DFT results

Compound & Symmetry & Case & Functional & Remark & Theoretical band gap [eV] & measured \\
\hline
NaZnSeH & R-3m & +1.5% biaxial strain in the (11-20) plane & HSE & - & 3.27 & - \\
YAl & Cmcm, no. 63 & - & HSE03 & doubtful: it relaxed to a cell whose proportions differ from the given one's by over 8% & 0.00 & - \\
RbInO₂ & R3̄m, no. 166 & - & CAM-B3LYP & - & 6.61 & - \\
Cu2InGaTe4 & I-4 & - & DD-PBE0 & - & 0.76 & Cu2InGaTe4 (alloy, I-42d): band gap 1.27 eV (film, optical absorption) \\
ScGa₂AlN₄ & P4̄2m, no. 111 & -1.6% biaxial strain in the (100) plane & HSE & - & 3.88 & - \\
LaScIn & P4/nmm, no. 129 & - & HISS & - & 0.00 & - \\
ZrSnSSe₃ & P3m1, no. 156 & at 1 GPa & RS-DDH & - & 1.16 & - \\
La₄Ti₂MgZnN₂ & I4/mmm, no. 139 & - & r²SCAN & - & 0.00 & - \\
MgPt₂In & I4/mmm, no. 139 & +1.5% biaxial strain in the (001) plane & r²SCAN-L & - & 0.00 & - \\
TiAl3-type VPt₃ & - & +0.75% uniaxial strain along [110] & GGA-PBEsol & - & 0.00 & - \\
La₃ZnCd₂ & P4/mmm, no. 123 & - & HSE & - & 0.00 & - \\
In₃Ga₂Sb₃Te₃ & Pmm2, no. 25 & - & HSE & - & 0.68 & - \\
CuAgHgSnS₄ & I4̄, no. 82 & - & revTPSS & - & 0.00 & - \\
barium yttrium oxide & Cmcm, no. 63 & - & GW (G₀W₀@r²SCAN) & - & 4.57 & - \\
Ga₇NSb₆ & I4̄m2, no. 119 & - & GGA-PBEsol & - & 0.00 & - \\
silica & Ibam, no. 72 & - & rev-vdW-DF2 & - & 5.62 & SiO2 (quartz, P3121): band gap 9.0 eV (approximate) \\
Mg2CuInSe4 & I-42m & - & evGW@r²SCAN & - & 1.75 & - \\
MnAl₂Te₄ & I4̄2m, no. 121 & +2.25% shear strain between [001] and [110] & HISS & - & 2.36 & - \\
Ti2S & P-3m1 & on the lattice of Zr2S & HSE & - & 0.00 & unstrained Ti2S (Pnnm): band gap 0 eV (metallic, no gap) \\
POFCl₂ & P2₁/c, no. 14 & at 6 GPa & HSE06+D3(BJ) & - & 7.25 & - \\
Y2CN2O2 & P-3m1 & on the lattice of Lu2CN2O2 & HSE & - & 5.37 & - \\
CsBeAs & P6̄m2, no. 187 & - & DD-RSH-CAM+SOC & - & 1.51 & - \\
KGaSi & P6₃/mmc, no. 194 & - & WC & - & 0.25 & - \\
HgZn₄S₄Te & R3m, no. 160 & - & TASK & - & 1.03 & - \\